* rhombohedral Ni3Se2 in #155: HSE06 calculated band gap 0.0 eV
* La6In2Sb (10-10) surface in #189, 7.5 Å film: PBEsol calculated band gap 0.0 eV
* Mg2Rh2Si (100) surface in #127, 9.1 Å film: HSE06 calculated band gap 0.0 eV
* TaW4 in I4/m: LDA calculated band gap 0.0 eV
* MgF2, (110) slab, about 10 Å thick, with Br for the outermost F: HISS calculated band gap 3.0 eV
* CsNiCl3-type RbCoCl3 (11-20) surface, 10.4 Å film: HISS (remark: doubtful: the cell's symmetry or starting geometry may have kept it from a lower structure) calculated band gap 4.7 eV
* HfZrTa2Si2 (100) surface in #107, 3.8 Å film: r2SCAN calculated band gap 0.0 eV
* Sb3Te2Se2 (010) surface in #12, 10.7 Å film: HISS calculated band gap 0.0 eV
* V4SiSb2 (101) surface in #140, 8.4 Å film: HSE06 calculated band gap 0.0 eV
* CaGeO3 in R-3, (11-20) surface, 7.7 Å film: vdW-DF3-opt2 calculated band gap 2.6 eV
* Y3Ni2CuAl3, (10-10) slab, about 12 Å thick (on the ordered crystal's own axes), with La for the outermost Y: r2SCAN calculated band gap 0.0 eV
* CaZnSbH (11-20) surface in #166, 4.3 Å film: optB88-vdW calculated band gap 2.0 eV
* Li6UO6 (10-11) surface in #166, 5.2 Å film: HSE06 calculated band gap 4.1 eV
* SnGe3 (11-20) surface in #160, 6.3 Å film, hydrogen-capped: r2SCAN calculated band gap 1.3 eV
* Au2SnBi, (001) film, about 8 Å thick ({10-10} on the underlying hexagonal axes): PBEsol calculated band gap 0.0 eV
* InGa2P2Sb (010) surface in #44, 8.2 Å film: r2SCAN+rVV10 calculated band gap 0.4 eV
* Ti3In in #59: HSE06 calculated band gap 0.0 eV
* FeMnCo2Ni8 in #162: r2SCAN calculated band gap 0.0 eV
* CoSn in #194: HSE06 calculated band gap 0.0 eV; vs measured: CoSn (P6/mmm): band gap 0 eV (metallic, no gap)
* HfPt2Se3Te3 in #8: optB88-vdW calculated band gap 0.0 eV
* Hf4PdCu (110) surface in #123, 9.0 Å film: HSE06 calculated band gap 0.0 eV
* YbMn2Ge2 in #139: HSE06 calculated band gap 0.0 eV
* hexagonal La2O3: r2SCAN+D4 calculated band gap 4.2 eV; vs measured: band gap 6.0 eV
* BaSbAs2 in #12: r2SCAN calculated band gap 0.0 eV
* W2Mo2Co (010) surface in #8, 4.7 Å film: HSE06 calculated band gap 0.0 eV
* La2PdIn2 (110) surface in #12, 11.2 Å film: HSE06 calculated band gap 0.0 eV
* Mg4RhNi (110) surface in #123, 4.4 Å film: HSEsol calculated band gap 0.0 eV
* Zr2BN (100) surface in #63, 8.3 Å film: PBEsol calculated band gap 0.0 eV
* Ag2Zn2Sn (101) surface in #127, 10.7 Å film: HSE06 calculated band gap 0.0 eV
* In2GeS (110) surface in #122, 6.3 Å film: HSE06 calculated band gap 1.0 eV
* Zn12Sb5As3O24 in P1: optB86b-vdW calculated band gap 3.3 eV
* Sr2PdIn2, (001) slab, about 11 Å thick (on the ordered crystal's own axes), with Sn for the outermost In: HSE06 calculated band gap 0.0 eV